Calculated properties

Within PBEsol, Pd₂GeSi in Pmc2₁ is found to have a lattice constant a of 3.518 Å, a lattice constant b of 6.146 Å, a lattice constant c of 5.620 Å, a density of 8.568 g/cm³ and a mean distance to the nearest neighbour of 2.452 Å. MnCoB₂ in Pmn2₁ (-0.5% uniaxial strain along [100]) was studied in PBEsol, where its lattice constant a equals 2.995 Å, its lattice constant b equals 5.233 Å, its lattice constant c equals 3.979 Å, its density equals 7.218 g/cm³, its mean distance to the nearest neighbour equals 1.956 Å and its shortest distance from Co to its first shell of neighbours equals 2.079 Å. Cu₂InAlO₄ in P2/m was studied in PBE, where its lattice constant a equals 5.475 Å, its lattice constant b equals 3.103 Å, its lattice constant c equals 6.043 Å, its density equals 5.665 g/cm³, its mean distance to the nearest neighbour equals 1.910 Å and its β of the conventional cell equals 108.1 °. Within PBE, In3AsSb2 in I4/mmm (-3% biaxial strain in the (001) plane) is found to have a lattice constant a of 4.130 Å, a lattice constant c of 18.40 Å, a density of 7.015 g/cm³, a mean distance to the nearest neighbour of 2.880 Å, a shortest distance from In to its first shell of neighbours of 2.828 Å and a longest distance from In to its first shell of neighbours of 3.224 Å. Cd₂SSe in P4/mmm (-1.6% uniaxial strain along [001]) was studied in PBEsol, where its lattice constant a equals 3.924 Å, its lattice constant c equals 5.444 Å, its density equals 6.654 g/cm³, its mean distance to the nearest neighbour equals 2.722 Å, its shortest distance from Se to its first shell of neighbours equals 2.722 Å and its longest distance from Se to its first shell of neighbours equals 2.775 Å. Within PBEsol, Ta₂Co in I4/mcm is found to have a lattice constant a of 6.058 Å, a lattice constant c of 4.920 Å, a density of 15.48 g/cm³ and a mean distance to the nearest neighbour of 2.543 Å. In experiments on it, a = 6.116, c = 4.969 Å (diffraction). Within LDA, HfSn2GeO8 in Cmm2 (+3% uniaxial strain along [100]) is found to have a lattice constant a of 6.775 Å, a lattice constant b of 6.627 Å, a lattice constant c of 6.151 Å, a density of 7.414 g/cm³, a mean distance to the nearest neighbour of 1.973 Å and a shortest distance from Ge to its first shell of neighbours of 1.893 Å. Within PBEsol, HfVN₂ in P4/mmm (spins ferromagnetic) is found to have a lattice constant a of 3.059 Å, a lattice constant c of 4.334 Å, a density of 10.54 g/cm³ and a mean distance to the nearest neighbour of 2.163 Å. HfZr₃N₄ in P3̄m1 was studied in PBEsol, where its lattice constant a equals 3.153 Å, its lattice constant c equals 21.71 Å, its density equals 9.028 g/cm³, its mean distance to the nearest neighbour equals 2.265 Å, its shortest distance from Hf to its first shell of neighbours equals 2.252 Å and its longest distance from Hf to its first shell of neighbours equals 2.254 Å. Re2N3F3 in C2 was studied in PBEsol, where its lattice constant a equals 8.514 Å, its lattice constant b equals 5.170 Å, its lattice constant c equals 4.604 Å, its density equals 7.752 g/cm³, its mean distance to the nearest neighbour equals 1.857 Å and its β of the conventional cell equals 94.68 °. Within PBE+D3(BJ), In₄S₃Te₃ in Cm (-2% biaxial strain in the (100) plane) is found to have a lattice constant a of 19.51 Å, a lattice constant b of 3.953 Å, a lattice constant c of 6.878 Å, a density of 5.923 g/cm³, a mean distance to the nearest neighbour of 2.605 Å and a shortest distance from S to its first shell of neighbours of 2.450 Å. Within PBEsol, Sn₂SiGe₃ in P3m1 is found to have a lattice constant a of 4.195 Å, a lattice constant c of 10.26 Å, a density of 5.133 g/cm³ and a mean distance to the nearest neighbour of 2.482 Å. Within PBEsol, InPtAgGa in F4̄3m is found to have a lattice constant a of 6.514 Å, a density of 11.71 g/cm³ and a mean distance to the nearest neighbour of 2.821 Å. Cd₃SeTe₂ in P3m1 (+2% uniaxial strain along [0001]) was studied in r2SCAN, where its lattice constant a equals 4.510 Å, its lattice constant c equals 22.73 Å, its density equals 5.568 g/cm³, its mean distance to the nearest neighbour equals 2.757 Å, its shortest distance from Te to its first shell of neighbours equals 2.818 Å and its longest distance from Te to its first shell of neighbours equals 2.866 Å. Within PBE, WMoO₆ in P4/mmm is found to have a lattice constant a of 3.821 Å, a lattice constant c of 7.642 Å, a density of 5.593 g/cm³ and a mean distance to the nearest neighbour of 1.909 Å. MoSeTe in R3m (-1% biaxial strain in the (0001) plane) was studied in PBE+D3(BJ), where its lattice constant a equals 3.356 Å, its lattice constant c equals 19.81 Å, its density equals 7.800 g/cm³, its mean distance to the nearest neighbour equals 2.587 Å, its shortest distance from Te to its first shell of neighbours equals 2.700 Å and its longest distance from Te to its first shell of neighbours equals 2.700 Å. Ti₃Ni₃B in Fd3̄m was studied in PBE, where its lattice constant a equals 11.26 Å. Within PBEsol, ScInO3 in R3c is found to have a lattice constant a of 5.410 Å, a lattice constant c of 14.44 Å, a density of 5.657 g/cm³ and a mean distance to the nearest neighbour of 2.074 Å. DyY₃Fe₄Si₄ in P4mm was studied in PBE, where its lattice constant a equals 4.035 Å and its lattice constant c equals 13.03 Å. Within PBE, InGaAlN₃ in Cm (-1.2% biaxial strain in the (010) plane) is found to have a lattice constant a of 12.08 Å, a lattice constant b of 3.322 Å, a lattice constant c of 7.760 Å, a density of 5.601 g/cm³, a mean distance to the nearest neighbour of 1.947 Å and a shortest distance from Al to its first shell of neighbours of 1.849 Å. Within PBEsol, antiperovskite Ti₃TlC is found to have a lattice constant a of 4.208 Å, a density of 8.025 g/cm³ and a mean distance to the nearest neighbour of 2.278 Å. Experiment gives it a = 4.209 Å (cubic antiperovskite). Within PBEsol, half-Heusler MnPtSn in F-43m (at 12 GPa) is found to have a lattice constant a of 5.955 Å, a density of 11.60 g/cm³, a mean distance to the nearest neighbour of 2.579 Å, a shortest distance from Pt to its first shell of neighbours of 2.579 Å, a longest distance from Pt to its first shell of neighbours of 2.579 Å and a change in volume of -7.816 %. Experiment gives MnPtSn (F-43m) at ambient pressure a = 6.263 Å (diffraction). Within PBEsol, MgCd₂ZnO₄ in P3m1 is found to have a lattice constant a of 3.389 Å, a lattice constant c of 11.25 Å, a density of 5.619 g/cm³ and a mean distance to the nearest neighbour of 2.022 Å. Within PBEsol, CdTiN₂ in R3̄m (+0.8% biaxial strain in the (0001) plane) is found to have a lattice constant a of 3.124 Å, a lattice constant c of 15.99 Å, a density of 6.938 g/cm³, a mean distance to the nearest neighbour of 2.174 Å, a shortest distance from N to its first shell of neighbours of 2.096 Å and a longest distance from N to its first shell of neighbours of 2.096 Å.